formula & space group & system & experiment & theory & remark & result \\
\hline
(010)-oriented MgZn$_2$S$_3$ surface & Cm, monoclinic & 5.7 Å thick film & - & DFT-LDA & - & ionization energy 5.96 eV \\
HfZrN$_2$ & P-1, triclinic & Pb$_\text{Zr}$ center, 1 out of 8 & - & DFT (PBE) & - & density of states within about 0.4 eV of the Fermi level 0.299 states/eV per atom \\
HfNb2TiC4 & C2/m & (010) surface, 7.9 Å film & - & DFT-LDA & - & density of states within about 0.2 eV of the Fermi level 0.328 states/eV per atom \\
Ge$_2$Si & P3m1, trigonal & neutral Si$_\text{Ge}$ center (site 3 of 8), 36 atoms/cell & - & PBE0@PBE & - & computed widest gap near the Fermi level 1.648 eV; computed gap between filled and empty levels 1.648 eV \\
W$_4$PS$_5$Se$_2$ & Cm, monoclinic & intermediate defect pair & - & DFT-LDA & doubtful: it includes the strain energy of another functional's geometry & interaction energy of the pair (negative for attraction) 0.148 eV \\
(10-10)-oriented wurtzite ZnO surface & - & 5.7 Å thick film & bulk ZnO (P63mc): band gap = 3.37 eV (powder, 10 K, photoluminescence) & vdW-DF-cx & - & computed smallest direct gap 1.298 eV \\
TiVMnFe & P4mm, tetragonal & - & - & DFT (PBEsol) & without LO-TO splitting & highest zone-center phonon frequency 394 cm-1 \\
YScIn$_2$N$_4$ & Cm, monoclinic & - & - & DFT (PBE) & doubtful & mean electronic relative permittivity 9.935; long-wavelength refractive index (mean over directions) 3.152 \\